Crystal; Space group; System; measured; Method; Remark; Result
rhombohedral Ta6Pt7; R-3m; -; -; EAM (force field); -; "shear modulus (Hill average) 45.68 GPa; Young's modulus (Hill average) 126.9 GPa; elastic constant C11 263.3 GPa; elastic constant C12 157.6 GPa; elastic constant C13 152.0 GPa; elastic constant C33 260.4 GPa"
Sn6GeC5; P3m1; -; -; r2SCAN meta-GGA; -; "density 6.350 g/cm³; mean distance to the nearest neighbour 2.097 Å; lattice constant a 3.351 Å; lattice constant c 22.72 Å; mean distance from the C site to its 4 nearest neighbours 1.988 Å"
In2Al6Sb5As3; P3m1; -; -; DFT (PBEsol); -; volume 28.1 Å³ per atom
tetragonal BiOBr; -; (001) in-plane biaxial strain of -4.5%; BiOBr (layered BiOBr, P4/nmm): refractive index 2.2 (nanostructure, at 1550 nm, in the basal plane, spectral ellipsometry); evGW0@r2SCAN; -; "onset of strong absorption (10 per μm) 5.460 eV; reflectance at 589 nm 16.36 %; refractive index at 589 nm 2.358; extinction coefficient at 589 nm 0.000; refractive index at 193 nm 3.327; extinction coefficient at 193 nm 1.672"
Y4SbTe3; Cmmm; -; -; SevenNet-l3i5 (machine-learned potential); without LO-TO splitting; highest zone-center phonon 154 cm⁻¹
Rb2KNb3O9; P3m1; at 12 GPa; -; vdW-DF-cx; -; calculated smallest direct gap 2.238 eV
orthorhombic PbGe2Si5; Pmm2; -; -; B1WC; -; "calculated smallest direct gap 0.836 eV; median energy of the optical transitions 4.156 eV"
LaZrAgN; Cmcm; -; -; r2SCAN-L; -; calculated band gap 0.00 eV
trigonal In3AlNP3; P3m1; -; -; DFT (PBEsol); -; "shear modulus (Hill average) 34.13 GPa; Young's modulus (Hill average) 89.62 GPa; elastic constant C11 125.1 GPa; elastic constant C12 58.28 GPa; elastic constant C13 49.32 GPa; elastic constant C33 156.1 GPa"
hexagonal NaGaAsH; P6_3mc; -; -; r2SCAN meta-GGA; -; elastic Debye temperature 335.5 K
monoclinic CoPtPd2Si4; Pm; -; -; r2SCAN meta-GGA; -; volume 14.0 Å³ per atom
MgCdZn2Te4; Amm2; -; -; HSE06 hybrid DFT; -; "calculated smallest direct gap 2.042 eV; hole mass (harmonic mean over directions) 0.271 m_e"
LaAu3Al2; P6/mmm; -; -; HSE06 hybrid DFT; -; bulk modulus 107 GPa
β-MoGe2; I4/mmm; (100)-plane biaxial strain: +2.4%, cell clamped out of plane; unstrained MoGe2 (phase not stated): band gap 0 eV (metallic, no gap); WC; -; calculated band gap 0.00 eV
cubic MgPt2Ga; Fm-3m; -; -; DFT (PBEsol); -; formation energy -0.70 eV per atom
cubic SnH4; I-43m; -; -; HSE06+BSE; -; "binding energy of the lowest direct exciton 1.423 eV; energy of the lowest bright exciton 5.670 eV; refractive index at 589 nm with excitons 1.830"
cubic NpAl3; Pm-3m; [110] axis strained uniaxially by +1.5%; -; SevenNet-0 (machine-learned potential); not the ground state; "energy relative to the unstrained cell 0.821 meV/atom; uniaxial stress, positive in tension 0.883 GPa"
zinc-blende ZnSe; F-43m; started as R3m; formation enthalpy -163 kJ/mol (298 K); PET-MAD-S 1.6 (machine-learned potential); -; formation energy -0.87 eV per atom
AlB2-type NbB2; P6/mmm; -; -; DFT (PBEsol); -; volume 9.1 Å³ per atom
orthorhombic MoIr2Co; Cmcm; (001) in-plane biaxial strain of -0.75%; -; r2SCAN meta-GGA; -; "density of states within about 0.2 eV of the Fermi level 0.837 states/eV per atom; energy relative to the unstrained cell 3.250 meV/atom; mean in-plane stress, positive in tension -5.018 GPa"
rhombohedral Zr4C3O; R-3m; -; -; r2SCAN+D3(BJ)-ATM; -; volume 12.8 Å³ per atom
ordered W0.5Mo0.5O3; -; atomically thin sheet, under an in-plane biaxial strain of +0.8%; -; LDA+SOC; -; hole mass (harmonic mean over directions) 1.212 m_e
trigonal Na2MoF6; P-31m; (10-10) in-plane biaxial strain of -0.75%; -; r2SCAN meta-GGA; -; magnetic moment 0.22 μB per atom
trigonal Ta2Ti3C2N3; P3m1; -; -; MACE-MPA-0 (machine-learned potential); -; "shear modulus (Hill average) 76.47 GPa; Young's modulus (Hill average) 209.7 GPa; elastic constant C11 486.5 GPa; elastic constant C12 181.4 GPa; elastic constant C13 128.1 GPa; elastic constant C33 600.0 GPa"
monoclinic La2Ni2O5; C2/c; -; -; r2SCAN meta-GGA; -; largest spin moment on one atom 1.593 μB
VNbO4; Cmm2; spins parallel; -; DFT (PBEsol); -; calculated band gap 0.00 eV
CO2; P42/mnm; started as P41212; -; r2SCAN+D4; -; calculated band gap 7.29 eV
rhombohedral BiVF6; R-3; -; -; HSE06 hybrid DFT; -; largest spin moment on one atom 1.869 μB
trigonal RbLiIrCl6; P-31c; -; -; r2SCAN meta-GGA; -; "density 3.241 g/cm³; mean distance to the nearest neighbour 2.459 Å; lattice constant a 6.315 Å; lattice constant c 14.76 Å"
Ag4Co; Ibam; +1.5% uniaxial strain along [100], other dimensions held; -; EAM (force field); -; "energy relative to the unstrained cell 1.347 meV/atom; uniaxial stress, positive in tension 1.706 GPa"
In5GaN2As4; Cm; -; -; r2SCAN meta-GGA; -; volume 22.8 Å³ per atom
tetragonal ordered Mg0.5Hg0.5GeP2; I-4; -; -; r2SCAN meta-GGA; -; "hole mass (harmonic mean over directions) 0.275 m_e; shear modulus (Hill average) 38.34 GPa; Young's modulus (Hill average) 98.10 GPa; elastic constant C11 112.3 GPa; elastic constant C12 55.55 GPa"